HSE run on MnTa4Se8 (manganese tantalum selenide) in F-43m, No. 216 finished: calculated smallest direct gap = 0.79 eV, calculated E_g (with SOC) = 0.78 eV
HSE run on Cs3UBr2Cl6 in C2/m, No. 12 finished: calculated smallest direct gap = 2.04 eV
HSE run on KYMgS3 (potassium yttrium magnesium sulfide) in P21/m, No. 11 finished: calculated smallest direct gap = 3.75 eV, calculated E_g (with SOC) = 3.75 eV
r²SCAN+rVV10 run on K2SrMgBi2 intermetallic in Pmc21, No. 26 finished: calculated smallest direct gap = 0.55 eV, calculated E_g (with SOC) = 0.13 eV
HSE run on Rb4AuBrCl2 in I4/mmm, No. 139 finished: calculated smallest direct gap = 4.37 eV, calculated E_g (with SOC) = 4.12 eV, calculated E_g^dir (with SOC) = 4.12 eV
r²SCAN run on Pb4Y3BiO14 (lead yttrium bismuth oxide) in R-3m, No. 166 finished: calculated smallest direct gap = 1.81 eV, calculated E_g (with SOC) = 1.78 eV
HSE run on TlHP2O6 in P-1, No. 2 finished: calculated smallest direct gap = 5.88 eV, calculated E_g (with SOC) = 5.39 eV, calculated E_g^dir (with SOC) = 5.69 eV
HSE run on RuIn3 intermetallic in P42/mnm, No. 136 finished: calculated smallest direct gap = 1.08 eV, calculated E_g (with SOC) = 0.56 eV
HSE run on C19H15N2P in P-1, No. 2 finished: calculated smallest direct gap = 3.74 eV, calculated E_g (with SOC) = 3.70 eV
HSE run on RaCu2O4 (radium copper oxide) in I41/a, No. 88 finished: calculated smallest direct gap = 2.15 eV, calculated E_g (with SOC) = 2.08 eV, calculated E_g^dir (with SOC) = 2.10 eV
HSE run on BaSnGeO5 in C2/c, No. 15 finished: calculated smallest direct gap = 4.17 eV, calculated E_g (with SOC) = 4.06 eV, calculated E_g^dir (with SOC) = 4.17 eV
HSE run on Pd4Te3Br4 in P-1, No. 2 finished: calculated smallest direct gap = 1.49 eV, calculated E_g (with SOC) = 1.33 eV, calculated E_g^dir (with SOC) = 1.48 eV
r²SCAN+rVV10 run on Cs3GaBi2 intermetallic in Ibam, No. 72 finished: calculated smallest direct gap = 0.40 eV, calculated E_g (with SOC) = 0.10 eV
HSE run on Sr2Mn(PO4)(P2O7) in P21/c, No. 14 finished: calculated smallest direct gap = 3.02 eV
HSE run on Na2BiAsTe4 in P2/m, No. 10 finished: calculated smallest direct gap = 1.52 eV, calculated E_g (with SOC) = 0.89 eV, calculated E_g^dir (with SOC) = 1.05 eV
GW (G₀W₀@r²SCAN) run on AgIn5Se4S4 in P-42m, No. 111 finished: calculated smallest direct gap = 1.59 eV, quasi-particle pole strength at the valence band top = 0.76, QP weight at the CBM = 0.79, calculated E_g (with SOC) = 1.43 eV, calculated E_g^dir (with SOC) = 1.56 eV
HSE run on CrTiO4 (chromium titanium oxide) in C2/m, No. 12 finished: calculated smallest direct gap = 2.24 eV
HSE run on Ag3SeF in R3, No. 146 finished: calculated smallest direct gap = 1.56 eV, calculated E_g (with SOC) = 1.18 eV
HSE run on RbKCdF4 (rubidium potassium cadmium fluoride) in I4mm, No. 107 finished: calculated smallest direct gap = 6.99 eV, calculated E_g (with SOC) = 5.86 eV
HSE run on CsNaPo in P4/nmm, No. 129 finished: calculated smallest direct gap = 2.21 eV, calculated E_g (with SOC) = 1.38 eV, calculated E_g^dir (with SOC) = 1.49 eV
HSE run on Sr2GeBr6 in P21/c, No. 14 finished: calculated smallest direct gap = 4.19 eV, calculated E_g (with SOC) = 4.00 eV
HSE run on 1T-Li2MnO2 finished: calculated smallest direct gap = 4.38 eV
r²SCAN+rVV10 run on Fr6I5Cl in C2/m, No. 12 finished: calculated smallest direct gap = 4.00 eV, calculated E_g (with SOC) = 3.67 eV, calculated E_g^dir (with SOC) = 3.69 eV
HSE run on LiTlMnCl6 (lithium thallium manganese chloride) in P312, No. 149 finished: calculated smallest direct gap = 1.93 eV, calculated E_g (with SOC) = 1.94 eV
HSE run on BaCa2(AsO4)2 in R-3, No. 148 finished: calculated smallest direct gap = 6.09 eV, calculated E_g (with SOC) = 5.98 eV
HSE run on CuHgMnSnSe4 in I-4, No. 82 finished: calculated smallest direct gap = 0.51 eV, calculated E_g (with SOC) = 0.41 eV
HSE run on MgZnTe2 (magnesium zinc telluride) in Pmn21, No. 31 finished: calculated smallest direct gap = 2.69 eV, calculated E_g (with SOC) = 2.40 eV, calculated E_g^dir (with SOC) = 2.40 eV
r²SCAN+rVV10 run on Rb2USe2Br2 in I4/mmm, No. 139 finished: calculated smallest direct gap = 0.90 eV, calculated E_g (with SOC) = 0.59 eV
HSE run on MnIn2VCl6 (manganese indium vanadium chloride) in P-1, No. 2 finished: calculated smallest direct gap = 3.32 eV
HSE run on Fe3OF5 in Pmn21, No. 31 finished: calculated smallest direct gap = 1.23 eV
HSE run on Li5NbO5 (lithium niobium oxide) in C2/c, No. 15 finished: calculated smallest direct gap = 5.62 eV, calculated E_g (with SOC) = 5.54 eV
HSE run on Sc2S3 (discandium trisulfide) in P-1, No. 2 finished: calculated smallest direct gap = 2.85 eV, calculated E_g (with SOC) = 2.19 eV; vs experimental value: Sc2S3 (Fddd): band gap 2.8 eV, optical gap 2.53 eV (at an unstated temperature, by diffuse reflectance, on a powder)